At the DFT (PBEsol) level, orthorhombic Ta2W3CN4 in #38 (+1% uniaxial strain along [001]) shows a calculated Eg of 0.00 eV.

According to PBE0@PBE, monoclinic HfZr2O6 in #5 (+2.4% uniaxial strain along [100], other dimensions held) (remark: doubtful: the pseudopotential, basis or grid may have caused an error) has a calculated Eg of 6.85 eV.

According to PW91, monoclinic LuFe2O4 in #12 (-2% biaxial strain in the (001) plane) (remark: doubtful) has a DOS within ~0.4 eV of EF of 0.524 states/eV per atom.

At the PBE+U level, tetragonal FeSnVO6 in #102 shows a largest atomic spin magnetic moment of 4.300 μB.

At the DFT (PBE) level, B2 TaRu shows a calculated density of 14.65 g/cm3, an average nearest-neighbor distance of 2.749 Å, a unit-cell parameter a of 3.174 Å and an average of the 8 shortest interatomic distances from the Ta site of 2.749 Å. Experimentally, it has a = 3.187 Å (diffraction). Experimentally, TaRu (L1_0, P4/mmm) has a density of 14.83 g/cm³.

At the rev-vdW-DF2 level, hexagonal HfSeTe in #187 (-1.5% biaxial strain in the (0001) plane, other dimensions held) shows an average nearest-neighbor distance of 2.786 Å, a shortest bond length from Hf to its first coordination sphere of 2.704 Å and a longest Hf–X distance (X = first-shell neighbor) of 2.868 Å.

According to DFT (PBEsol), trigonal TaMo2CrN4 in #156 (at 6 GPa) (remark: doubtful) has a unit-cell parameter a of 2.823 Å, a unit-cell edge length c of 10.96 Å, a calculated density of 10.56 g/cm3, an average nearest-neighbor distance of 2.112 Å, a shortest bond length from Mo to its first coordination sphere of 2.120 Å and a longest Mo–X distance (X = first-shell neighbor) of 2.193 Å.

According to DFT (PBEsol), tetragonal ZrPtGe in #129 has a DOS within ~0.4 eV of EF of 0.419 states/eV per atom and a ΔE relative to the F-43m configuration of 458.7 meV per atom.

At the r2SCAN meta-GGA level, orthorhombic BaSrF2Cl2 in #74 shows a unit-cell parameter a of 6.034 Å, a cell parameter along the b axis of 6.076 Å, a unit-cell edge length c of 14.19 Å, a calculated density of 4.263 g/cm3, an average nearest-neighbor distance of 2.745 Å and a shortest bond length from Cl to its first coordination sphere of 3.143 Å.

According to PET-OMat-S (machine-learned potential), a sheet of BN (+1% biaxial strain in its plane) (remark: without LO-TO splitting) has a highest phonon wavenumber at q = 0 (without LO–TO splitting) of 1285 1/cm.

According to DFT (PBE), cubic Ti in #225 has a unit-cell parameter a of 4.109 Å, a calculated density of 4.585 g/cm3 and an average nearest-neighbor distance of 2.905 Å. As measured, Ti (P63/mmc) has a density of 4.5 g/cm³ (298 K). As measured, Ti (fcc, Fm-3m) has a = 4.02 Å (film, nanostructure, nanocrystalline, initial growth stage, ion-beam sputtered).

According to HSE06 hybrid DFT, rhombohedral Sc2AlGaO6 in #146 has a calculated minimum direct band gap of 6.606 eV.

According to DFT (PBE), cubic Sr2HfPbO6 in #225 (remark: doubtful) has a directional harmonic mean hole mass ⟨1/mh*⟩⁻¹ of 1.213 m0.

At the DFT (PBEsol) level, rutile HfO2 (+1.6% biaxial strain in the (001) plane, other dimensions held) shows a directional harmonic mean hole mass ⟨1/mh*⟩⁻¹ of 2.073 m0, a strain energy per atom of 8.642 meV per atom and a ⟨σ∥⟩ (tension positive) of 7.163 GPa.

According to PBEsol+SOC, α-MoSi2 in I4/mmm (+1.5% biaxial strain in the (110) plane) has a DOS within ~0.2 eV of EF of 0.098 states/eV per atom.

At the rev-vdW-DF2 level, monoclinic MnPS3 in #12 shows a calculated minimum direct band gap of 1.052 eV. In the lab, MnPS3 (C2/m) shows an optical gap of 2.94 eV (with localised transitions between d levels at lower energies, at 5 K).

According to r2SCAN meta-GGA, AuAg7InSn in Pm (+1.6% uniaxial strain along [001]) has a longest In–X distance (X = first-shell neighbor) of 3.189 Å and a mean transverse strain ε_trans of -0.565 %.

According to DFT-LDA, tetragonal CaSnHf2O6 in #123 has a calculated minimum direct band gap of 2.792 eV.

At the PET-OMat-S (machine-learned potential) level, orthorhombic Fe3B in #63 (remark: without LO-TO splitting) shows a highest phonon wavenumber at q = 0 (without LO–TO splitting) of 586 1/cm.

According to GLLB-SC, rhombohedral SnZnS2 in #160 (+1.2% biaxial strain in the (0001) plane) has a calculated minimum direct band gap of 1.868 eV.

At the optB88-vdW level, cubic ZrO2 shows a Voigt–Reuss–Hill shear modulus of 111.1 GPa, a Young's modulus E in the Hill approximation of 289.5 GPa, a C11 of 533.0 GPa, a C12 of 100.5 GPa and a C44 of 68.69 GPa. In experiments on it, the Young's modulus is 200 GPa (cubic, ceramic, 293 K), the C11 is 410 GPa (cubic, single crystal), the C12 is 110 GPa (cubic, single crystal) and the C44 is 60 GPa (cubic, single crystal, Y2O3-stabilised, 4-20 wt% Y2O3). In experiments on ZrO2 (baddeleyite, P21/c), the shear modulus is 97 GPa.

At the DFT (PBEsol) level, cubic SrHfO3 in Pm-3m (at 8 GPa) (remark: doubtful) shows a directional harmonic mean hole mass ⟨1/mh*⟩⁻¹ of 1.208 m0.

According to DFT (PBE), rhombohedral CdScInO4 in #160 (-1.5% uniaxial strain along [0001]) has a strain energy per atom of 1.725 meV per atom and a tension-positive uniaxial stress of -2.546 GPa.

At the r2SCAN meta-GGA level, tetragonal PaCl4 in #141 (remark: without LO-TO splitting) shows a highest phonon wavenumber at q = 0 (without LO–TO splitting) of 318 1/cm.